Calculated properties

Q: What does DFT-r2SCAN give for tetragonal ordered ZnGe0.5Si0.5As2 (space group I-42m)?
A: The enthalpy of formation is -0.22 eV atom⁻¹.

Task: estimate the OFR2 result for Heusler MnCo2Sb (space group Fm-3m).
Answer: enthalpy of formation -0.13 eV atom⁻¹

Q: What does DFT-PBEsol give for Rb2MnF5 (space group P4/mmm)?
A: The enthalpy of formation is -2.69 eV atom⁻¹.

Task: estimate the DFT-HSE06 result for monoclinic Y4SbTe3S (space group Cm) (remark: doubtful: it includes the strain energy of another functional's geometry).
Answer: enthalpy of formation -1.73 eV atom⁻¹

Q: What does MACE-MPA-0 (machine-learned potential) give for ZrTaV6 (space group Amm2)?
A: The enthalpy of formation is 0.11 eV atom⁻¹.

Task: estimate the HSE06+D3(BJ) result for C8H6O2 (space group P21/c).
Answer: enthalpy of formation -0.13 eV atom⁻¹

Task: estimate the DFT (LDA) result for GaIn5As3Sb3 (space group Pmm2) (remark: doubtful: it includes the strain energy of another functional's geometry).
Answer: enthalpy of formation -0.14 eV atom⁻¹

Q: What does DFT-PBEsol give for Hf4InGaN2 (space group P-6m2)?
A: The enthalpy of formation is -1.23 eV atom⁻¹.

Task: estimate the PET-OMat-S (machine-learned potential) result for monoclinic NiSn2Bi (space group P2_1/m) (remark: doubtful).
Answer: enthalpy of formation 0.02 eV atom⁻¹

Task: estimate the r²SCAN+rVV10 result for monoclinic Ni6Ga2Zn (space group C2/m) (remark: doubtful: it includes the strain energy of another functional's geometry).
Answer: enthalpy of formation -0.18 eV atom⁻¹

Task: estimate the DFT-r2SCAN result for orthorhombic PbHg3S2Se2 (space group Pmm2) (Amm2 ordering).
Answer: enthalpy of formation -0.25 eV atom⁻¹

Task: estimate the DFT (LDA) result for rhombohedral ordered Zr1.5Ti1.5Ir (space group R32) (remark: doubtful: it includes the strain energy of another functional's geometry).
Answer: enthalpy of formation -0.49 eV atom⁻¹

Q: What does DFT-r2SCAN give for orthorhombic RuPd3Ni2Si3 (space group Amm2)?
A: The enthalpy of formation is -0.55 eV atom⁻¹.

Task: estimate the rVV10 result for rhombohedral Ga3N2As (space group R32).
Answer: enthalpy of formation -0.04 eV atom⁻¹

Q: What does LAK give for HgTe (space group F-43m)?
A: The enthalpy of formation is -0.03 eV atom⁻¹.
Experimentally, HgTe (F-43m) has a formation enthalpy of -7.6 kcal/mol, or -0.165 eV/atom (298 K).

Q: What does DFT-r2SCAN give for tetragonal YAg2In2 (space group I4/mmm)?
A: The enthalpy of formation is -0.27 eV atom⁻¹.

Task: estimate the DFT-HSE06 result for tetragonal Rb2ZnH4 (space group I4/mmm) (remark: doubtful: it includes the strain energy of another functional's geometry).
Answer: enthalpy of formation -0.10 eV atom⁻¹

Task: estimate the PET-OMat-S (machine-learned potential) result for Cr5Ga2C3 (space group R-3m).
Answer: enthalpy of formation -0.14 eV atom⁻¹

Task: estimate the SG4 result for hexagonal Sb3S4 (space group P6_3/m).
Answer: enthalpy of formation -0.07 eV atom⁻¹

Task: estimate the DFT (LDA) result for orthorhombic ordered MnAl1.5Ga1.5 (space group Cmm2) (remark: doubtful: it includes the strain energy of another functional's geometry).
Answer: enthalpy of formation -0.09 eV atom⁻¹

Task: estimate the DFT-r2SCAN result for trigonal CdGeTeO6 (space group P-31c).
Answer: enthalpy of formation -1.49 eV atom⁻¹

Task: estimate the PET-OMat-S (machine-learned potential) result for tetragonal LiPtPd2 (space group P4/mmm).
Answer: enthalpy of formation -0.32 eV atom⁻¹

Task: estimate the SOGGA result for orthorhombic CaZrO3.
Answer: enthalpy of formation -3.35 eV atom⁻¹
In experiments on CaZrO3 (Pnma), the formation enthalpy is -1767 kJ/mol (298 K, Kubaschewski's thermochemical tables).

Q: What does DFT-PBEsol give for monoclinic VPt4Ni3Si4 (space group Pm)?
A: The enthalpy of formation is -0.64 eV atom⁻¹.

Q: What does GAM give for tetragonal PbZn4Se5 (space group I4/mmm) (remark: doubtful: it includes the strain energy of another functional's geometry)?
A: The enthalpy of formation is -0.08 eV atom⁻¹.

Task: estimate the DFT (LDA) result for N-Nb2O5 (remark: doubtful: it includes the strain energy of another functional's geometry).
Answer: enthalpy of formation -3.04 eV atom⁻¹
As measured, Nb2O5 (phase not stated) has a formation enthalpy of -1940 kJ/mol (298 K).

Task: estimate the PBEsol+D3(BJ) result for monoclinic Ba4Zn2N2AsP (space group Pm) (remark: doubtful: it includes the strain energy of another functional's geometry).
Answer: enthalpy of formation -0.94 eV atom⁻¹

Task: estimate the SCAN result for hexagonal TaNi7 (space group P-6m2) (remark: doubtful: it includes the strain energy of another functional's geometry).
Answer: enthalpy of formation -0.08 eV atom⁻¹

Q: What does MACE-MPA-0 (machine-learned potential) give for monoclinic Ca3La6BC2Ge3 (space group C2/m)?
A: The enthalpy of formation is -0.30 eV atom⁻¹.

Q: What does DFT-r2SCAN give for tetragonal Sc6AlN7 (space group I4/mmm)?
A: The enthalpy of formation is -2.05 eV atom⁻¹.

Task: estimate the DFT-PBEsol result for trigonal TiRuPt2Si5 (space group P3m1).
Answer: enthalpy of formation -0.56 eV atom⁻¹

Task: estimate the DFT-PBEsol result for Cs3KAg2P2 (space group Pm).
Answer: enthalpy of formation -0.32 eV atom⁻¹